Computed values

ScHf4Ti (space group Amm2) (+1.2% biaxial strain in the (100) plane) was studied in r2SCAN, where its lowest zone-center optical phonon frequency (negative if imaginary) equals 94.09 cm-1.
dehydroxylated pyrophyllite (Al2Si4O11) (space group P-1, no. 2) (-1.5% uniaxial strain parallel to [010]) was studied in rVV10, where its strain energy per atom equals 1.391 meV/atom and its uniaxial tensile stress (negative in compression) equals -2.216 GPa.
Within PBEsol, cubic ScCu4Cd (space group F-43m, no. 216) is found to have a bulk modulus K of 130 GPa.
orthorhombic ordered In0.75Ga0.25P (space group Amm2, no. 38) was studied in r²SCANh, where its calculated direct band gap equals 1.494 eV. Experiment gives In0.75Ga0.25P (P63mc) a band gap of 1.6 eV (nanostructure, 10 K, photoluminescence assigned to band-to-band emission).
Hg7S4Se3 (space group R3m) was studied in Stillinger-Weber (force field) (remark: without LO-TO splitting), where its highest optical phonon frequency at Γ equals 343 cm-1.
Within r2SCAN, BeCdSe2 (space group Cm) (at 0.5 GPa) is found to have an ε(0) of 9.4.
tetragonal ordered Sn0.1Ge0.9 (space group I-4m2, no. 119) was studied in PBEsol, where its cell volume per atom equals 24.0 A^3/atom.
rhombohedral ordered Mg0.5Zn0.5Se (space group R-3m, no. 166) (under biaxial strain of -3.6% in the (10-10) plane, other dimensions fixed) was studied in SevenNet-l3i5 (machine-learned potential), where its strain energy per atom equals 27.74 meV/atom and its half-trace of the in-plane stress tensor (compression negative) equals -6.670 GPa.